{"compound": "NaInSe2", "space_group": "C2", "method": "DFT (LDA)", "remark": "doubtful: it includes the strain energy of another functional's geometry", "formation energy [eV/atom]": -0.8}
{"compound": "zinc-blende BP", "space_group": "F-43m", "system": "-1.2% biaxial strain in the (111) plane", "method": "SOGGA", "calculated direct band gap [eV]": 3.141, "measured": "BP (F-43m): smallest direct gap 4.25 eV (film, photo- and electroreflectance)"}